DFT results

formula, space group, system, functional, result, expt.
tetradymite-type Bi2Te2Se, R-3m, +1.5% uniaxial strain along [1-100], r2SCAN+D3(BJ), length of lattice vector a 4.347 angstrom; unit-cell edge length c 30.63 angstrom; crystal density 7.543 g cm⁻³; average nearest-neighbor distance ⟨dNN⟩ 3.054 angstrom; shortest Te–X distance (X in the first shell) 3.043 angstrom; maximum distance from Te to its first-shell neighbors 3.051 angstrom, "unstrained Bi2Te2Se (R-3m): a = 4.281, c = 29.922 Å (powder X-ray diffraction); unstrained Bi2Te2Se (kawazulite, R-3m): density = 7.5 g/cm³"
Sc3Sb2Te, "Immm, no. 71", -, r2SCAN meta-GGA, length of lattice vector a 4.160 angstrom; cell length b 5.878 angstrom; unit-cell edge length c 12.50 angstrom; crystal density 5.499 g cm⁻³; average nearest-neighbor distance ⟨dNN⟩ 2.910 angstrom; average distance between Sb and its 6 nearest neighbours 2.922 angstrom, -
Ag3CuCl4, "I-42m, no. 121", -, HSE06 hybrid DFT, length of lattice vector a 5.905 angstrom; unit-cell edge length c 11.74 angstrom; crystal density 4.291 g cm⁻³; average nearest-neighbor distance ⟨dNN⟩ 2.460 angstrom; shortest Ag–X distance (X in the first shell) 2.618 angstrom; maximum distance from Ag to its first-shell neighbors 2.628 angstrom, -
MgZnPb2As4, I-4, -, r2SCAN meta-GGA, length of lattice vector a 6.040 angstrom; unit-cell edge length c 12.25 angstrom; crystal density 5.975 g cm⁻³; average nearest-neighbor distance ⟨dNN⟩ 2.553 angstrom; shortest Mg–X distance (X in the first shell) 2.609 angstrom; maximum distance from Mg to its first-shell neighbors 2.609 angstrom, -